Calculated properties

| Crystal | Space group | Method | E_form [eV per atom] | experimental value |
|---|---|---|---|---|
| Hf₃ZrS₈ (hafnium zirconium sulfide) | R3̄m, no. 166 | r2SCAN+rVV10 | -1.79 | - |
| Na₂Sn₃GeAs₄ | Cm, no. 8 | r2SCAN+rVV10 | -0.28 | - |
| Cs₅AsS₄ | Cmc2₁, no. 36 | HSE06+D3 | -1.09 | - |
| VMo₂Si (vanadium molybdenum silicide) | P4₂/mmc, no. 131 | vdW-DF-cx | -0.43 | - |
| BaSc₂Se₄ (barium scandium selenide) | Pnma, no. 62 | r2SCAN+rVV10 | -2.14 | - |
| Tl₄Cu₅Sc₉S₁₈ (thallium copper scandium sulfide) | P31m, no. 157 | r2SCAN+rVV10 | -1.50 | - |
| Ba₂LaIn₄B₄N₄ | Fmm2, no. 42 | DFT-r2SCAN | -0.97 | - |
| Sc₈Ti₇N₁₄ (scandium titanium nitride) | R3̄m, no. 166 | DFT-r2SCAN | -2.01 | - |
| Al₁₁V₄O₂₄ (aluminum vanadium oxide) | R3, no. 146 | DFT-HSE06 | -2.95 | - |
| TiV₂MoO₁₀ (titanium vanadium molybdenum oxide) | P2₁, no. 4 | r2SCAN+rVV10 | -2.56 | - |
| PtTa16Mo7O48 | Cm | r2SCAN+U | -2.68 | - |
| Sc₅Zr₂N₉ (scandium zirconium nitride) | P4/mmm, no. 123 | DFT-r2SCAN | -1.83 | - |
| intermetallic TaW₈Pt | P4/nmm, no. 129 | DFT-r2SCAN | -0.12 | - |
| Ta2OsAu | P4/nmm | DFT-r2SCAN | -0.23 | - |
| TaNbC₂ (tantalum niobium carbide) | I4₁/amd, no. 141 | DFT-r2SCAN | -0.67 | - |
| CaMgZnP₂ (calcium magnesium zinc phosphide) | P2/m, no. 10 | DFT-r2SCAN | -0.99 | - |
| BaSr₂Sc₆Zr₆Sb₆S₃ | Immm, no. 71 | DFT-r2SCAN | -1.20 | - |
| intermetallic ThCu₄Zn | F4̄3m, no. 216 | DFT-r2SCAN | -0.17 | - |
| Al₅As₃SeS₂ | Pmc2₁, no. 26 | r2SCAN+rVV10 | -0.84 | - |
| KPtVO₄ (potassium platinum vanadium oxide) | C2/m, no. 12 | r2SCAN+rVV10 | -1.91 | - |
| intermetallic TaNb₂Au | P4/nmm, no. 129 | DFT-PBEsol | -0.11 | - |
| AuTi₁₅O₃₂ (gold titanium oxide) | P1̄, no. 2 | DFT-r2SCAN | -3.08 | - |
| ScAlSeS₂ | Cmc2₁, no. 36 | DFT-HSE06 | -1.60 | - |
| MoCoGe | F-43m | DFT-r2SCAN | 0.01 | - |
| Be4SeS3 | P-43m | r2SCAN+rVV10 | -1.15 | - |
| Cu₁₆TcB₁₅S₃₂ | P4̄, no. 81 | HSEsol | -0.49 | - |
| KZr2SbTe2 | P-3m1 | r2SCAN+rVV10 | -1.04 | - |
| MgWN₂ (magnesium tungsten nitride) | P6̄m2, no. 187 | DFT-r2SCAN | -1.03 | - |
| Fe₈B₂Sb | P422, no. 89 | DFT-r2SCAN | 0.04 | - |
| tantalum(IV) sulfide | P6₃/mmc, no. 194 | DFT-r2SCAN | -1.20 | formation enthalpy -354 kJ/mol, or -1.223 eV/atom (powder, Kubaschewski's thermochemical tables) |
| LiRu₂O₄ (lithium ruthenium oxide) | Pnma, no. 62 | DFT-r2SCAN | -1.30 | - |
| Cu₁₂SnSi₅O₁₈ | P1, no. 1 | B3LYP | -1.59 | - |